We ran PET-OMat-S (machine-learned potential) on Ag₂PdSn [P3m1] and found that its energy of formation is -0.06 eV/atom. Experimentally, CoS (P63/mmc) has a formation enthalpy of -82.8 kJ/mol. When NiAs-type CoS [P6₃/mmc] is calculated with DFT (PBEsol), the energy of formation is -0.42 eV/atom. Experimentally, K2SiF6 (Fm-3m) has a formation enthalpy of -2956 kJ/mol (298.15 K, National Bureau of Standards evaluated thermochemical data). We ran SevenNet-0 (machine-learned potential) on cubic K₂SiF₆ [Fm3̄m] and found that its energy of formation is -3.13 eV/atom. When Ir₃AuAlB₇ [Pm] is calculated with DFT (PBE), the density of states within about 0.4 eV of the Fermi level is 0.259 states/eV per atom. We ran PBE+U on Cs₂K₂Co₂O₅ [P2₁/c] and found that its energy of formation is -1.49 eV/atom. Measurements on V2O3 (R-3c) find a density of 5.0216 g/cm³ (corundum, 298 K, X-ray diffraction) and a = 4.955 Å (corundum). When corundum V₂O₃ is calculated with DFT (PBEsol), the density is 5.297 g/cm³, the mean distance to the nearest neighbour is 1.949 Å, the lattice constant a is 4.780 Å, the lattice constant c is 14.24 Å and the mean distance from the V site to its 6 nearest neighbours is 1.982 Å. When Zn₂SSe [Cm] is calculated with DFT (PBEsol), the mean electron mass is 0.13 m_e. When InGa2AlS6 [Cm] is calculated with MACE-MPA-0+D3(BJ) (machine-learned potential), the shear modulus (Hill average) is 31.49 GPa, the Young's modulus (Hill average) is 82.51 GPa, the Poisson's ratio (Hill average) is 0.310, the longitudinal speed of sound in a polycrystal is 5.406 km/s, the transverse speed of sound in a polycrystal is 2.835 km/s and the elastic Debye temperature is 347.3 K.